SrCaMg2Si2 [P4/nmm] was studied in HSE06, where its calculated band gap equals 0.2 eV.
Cs2ZnPdF6 [Fm-3m] was studied in r²SCAN, where its calculated band gap equals 1.6 eV.
KAgPdBr6 [P21] was studied in r2SCAN+rVV10, where its volume equals 28 Å³ per atom.
UMnSiO [P4/nmm] was studied in r2SCAN+rVV10, where its magnetic moment equals 0.0 μB per atom.
Within r²SCAN, V2MnFe [Fm-3m] is found to have a density of 6.67 g/cm³, an energy above competing phases of 15 meV/atom, a cohesive energy of 4.46 eV/atom and a states at Fermi level of 0.40 per eV per atom.
NaHSe [Ama2] was studied in HSE06, where its calculated least direct gap equals 3.75 eV.
Within r2SCAN+U+rVV10, KMnWBr6 [Cm] is found to have a formation energy of -1.1 eV per atom.
Within HSE06, SrHfBiN [P4/nmm] is found to have a calculated band gap of 0.0 eV.
Within r²SCAN, BaMg2(AsO4)2 [R-3] is found to have a volume of 13 Å³ per atom.
monoclinic chromium monosulfide was studied in a test of r2SCAN's magnetic order (no splitting calculated), where its mean altermagnetic splitting in HSE06 equals 0.000 eV.
Experiment gives Fe2TiO4 (phase not stated) an ordered moment of 4.2 μB (for Fe, 4.2 K). Experiment gives Fe2TiO4 (spinel, Fd-3m) a saturation moment per atom of 0.0514 μB. Within r2SCAN+U, iron orthotitanate [I41/a] is found to have a largest atomic moment of 3.45 μB, a magnetisation of 1.20 T and a lead of parallel spins over the best other order of 2 meV per magnetic atom.
Within r2SCAN+rVV10, Rb5AuBi2 [R-3m] is found to have a formation energy of -0.5 eV per atom.
Within r²SCAN, Mn2Co2N [P4/mmm] is found to have a shear modulus of 77.9 GPa and a Young's modulus of 195 GPa.
Experiment gives La2NiMnO6 (P21/c) a saturation moment per atom of 0.42 μB (polycrystal, magnetization at 5 K). Within r2SCAN+rVV10, lanthanum nickel manganite [P63/mmc] is found to have a magnetic moment of 0.5 μB per atom.
Within r²SCAN, C15 YbIr2 is found to have a largest atomic moment of 0.43 μB, a magnetisation of 0.00 T, a size of the spin polarisation at Fermi level of 0.0 % and a lead of parallel spins over the best other order of -20 meV per magnetic atom.
H2IBrO2 [P1] was studied in r2SCAN+D4 (remark: without LO-TO splitting), where its highest zone-center phonon equals 3617 cm⁻¹.